Q: What does DFT-PBEsol give for BaPbZr2O6 in Pmm2 (ε_biax = +3% in the (100) plane)?
A: The mean electron effective mass is 0.71 m_e.

Q: What does non-SCC DFTB+LJ (tight binding) give for h-boron nitride?
A: The calculated smallest direct gap is 3.401 eV.
In experiments on BN (hexagonal (h-BN), P63/mmc), the smallest direct gap is 6.4 eV (film, 300 K, photocurrent spectroscopy).

Task: estimate the revPBE+D3(BJ) result for SrFCl in P4/nmm.
Answer: formation energy -3.5 eV/atom

Task: estimate the DFT-PBE result for a sheet of SnGeO2 (+2.4% uniaxial strain along a shortest lattice vector, other dimensions held).
Answer: mean distance to the nearest neighbour 1.997 Å, height between the outermost atoms 2.548 Å and longest distance from Ge to its first shell of neighbours 1.981 Å

Task: estimate the DFT (LDA) result for Sb2Se2Te in R-3m (ε_biax = +3% in the (0001) plane).
Answer: energy relative to the unstrained cell 11.96 meV/atom and mean in-plane stress, positive in tension 2.345 GPa

Task: estimate the DFT-r2SCAN result for Li5SbO5 in C2/m.
Answer: volume 10 Å³/atom
Experiment gives it a volume of 9.64 Å³/atom (diffraction).

Task: estimate the DFT-PBE result for KScF4 (potassium tetrafluoroscandate) in I-4m2.
Answer: lowest optical phonon at the zone centre (negative if imaginary) -126.7 cm⁻¹ and mean electronic relative permittivity 2.050

Task: estimate the WC result for Ta2VTiSi4 in Pmm2 (sheared by +6.75% between the [010] and [001] axes).
Answer: density of states within about 0.2 eV of the Fermi level 0.491 states/eV per atom

Task: estimate the DFT-r2SCAN result for Zr2NbO6 in P-3m1 (remark: doubtful: it includes the strain energy of another functional's geometry).
Answer: formation energy -3.3 eV/atom

Task: estimate the GFN1-xTB (tight binding) result for Si3Ge2Sn in Imm2 (remark: without LO-TO splitting).
Answer: highest zone-center phonon frequency 418 cm-1

Task: estimate the vdW-DF-cx result for C14 ZrMn2 (FM).
Answer: calculated band gap 0.0 eV

Task: estimate the PBE0@PBE result for a sheet of Sb4SSe3Te2.
Answer: calculated smallest direct gap 1.663 eV

Task: estimate the PET-MAD-S 1.6 (machine-learned potential) result for LiCu in R-3m.
Answer: volume 12 Å³/atom

Q: What does PBE+D3(BJ) give for NbMo2ReS8 in P-6m2 (ε_biax = -1.5% in the (0001) plane)?
A: The lattice constant a is 3.155 Å, the lattice constant c is 23.85 Å, the density is 5.876 g/cm³, the mean distance to the nearest neighbour is 2.406 Å, the shortest distance from Re to its first shell of neighbours is 2.390 Å and the longest distance from Re to its first shell of neighbours is 2.390 Å.

Q: What does DFT-PBE give for 3C-silicon carbide (P = 5 GPa)?
A: The lattice constant a is 4.346 Å, the density is 3.244 g/cm³, the mean distance to the nearest neighbour is 1.882 Å, the shortest distance from C to its first shell of neighbours is 1.882 Å, the longest distance from C to its first shell of neighbours is 1.882 Å and the change in volume is -2.232 %.
Experimentally, SiC (cubic, F-43m) at ambient pressure has a density of 3.2 g/cm³ (298 K). Experimentally, SiC (β, F-43m) at ambient pressure has a = 4.358 Å.

Task: estimate the DFT (LDA) result for HfNbN2 in P-6m2 (P = 15 GPa).
Answer: density of states within about 0.2 eV of the Fermi level 0.316 states/eV per atom and mean Fermi velocity 4.948 10⁵ m/s

Task: estimate the DFT-PBEsol result for Be3CdS2Se2 in R3m.
Answer: volume 18 Å³/atom

Q: What does PET-OMAD-S (machine-learned potential) give for Ba3HfZr2O9 in Cmmm (ε_biax = +3% in the (001) plane)?
A: The volume is 15 Å³/atom.

Task: estimate the PET-OMat-S+D3(BJ) (machine-learned potential) result for NaBiS2 (sodium bismuth sulfide) in R-3m.
Answer: volume 23 Å³/atom

Task: estimate the DFT-PBE result for GeSi2O6 in C222 (P = 6 GPa).
Answer: longest distance from Si to its first shell of neighbours 1.623 Å and change in volume -4.997 %

Q: What does DFT-r2SCAN give for PtPb4C4Sn in P3m1?
A: The formation energy is 1.1 eV/atom.

Task: estimate the GLLB-SC result for Pb2SnTiO6 in P4/mmm.
Answer: calculated smallest direct gap 3.400 eV

Task: estimate the DFT-PBEsol result for Hg6Si2O7 in C2/m (-1% biaxial strain in the (010) plane).
Answer: energy relative to the unstrained cell 1.788 meV/atom and mean in-plane stress, positive in tension -1.700 GPa

Task: estimate the revPBE+D3(BJ) result for a 2D sheet of PTeAsSe2 (in-plane uniaxial ε = +1.5%, ⊥ shortest lattice translation) (remark: doubtful).
Answer: electron affinity 4.5 eV

Task: estimate the GFN1-xTB (tight binding) result for MoSSe in P-3m1 (remark: doubtful: it relaxed to a cell whose proportions differ from the given one's by over 8%).
Answer: energy relative to the P3m1 order -4.547 meV/atom

Q: What does PET-OMat-S (machine-learned potential) give for LiAg2PS4 in I-42m?
A: The formation energy is -0.4 eV/atom.

Task: estimate the DFT-PBEsol result for TiVO4 in Pmmm (ε_biax = -1.5% in the (001) plane).
Answer: density of states within about 0.4 eV of the Fermi level 0.382 states/eV per atom, spin polarisation near the Fermi level 84.32 % and largest spin moment on one atom 0.816 μB

Q: What does PBE0 give for GaAlPSb in Pmm2 (-2% biaxial strain in the (010) plane)?
A: The calculated smallest direct gap is 1.685 eV.

Q: What does MACE-MPA-0 (machine-learned potential) give for HfTaNb2C4 in Cmmm?
A: The shear modulus (Hill average) is 204.5 GPa, the Young's modulus (Hill average) is 508.9 GPa, the Poisson's ratio (Hill average) is 0.244, the longitudinal speed of sound in a polycrystal is 7.541 km/s, the transverse speed of sound in a polycrystal is 4.386 km/s and the elastic Debye temperature is 640.3 K.

Q: What does DFT-PBEsol give for CdFeSeTe in Pmmm (at the lattice parameters of CdFeSTe)?
A: The density of states within about 0.4 eV of the Fermi level is 0.916 states/eV per atom and the largest spin moment on one atom is 2.879 μB.

Q: What does DFT-PBE give for PbCdS2 in P3m1 (P = 0.5 GPa)?
A: The change in volume is -1.269 %.

Task: estimate the DFT-PBEsol result for NiSi (nickel monosilicide) in Pmmn (-2.25% axial strain in the [100] direction).
Answer: volume 11 Å³/atom
Measurements on unstrained NiSi (Pnma) find a volume of 12.09 Å³/atom (diffraction).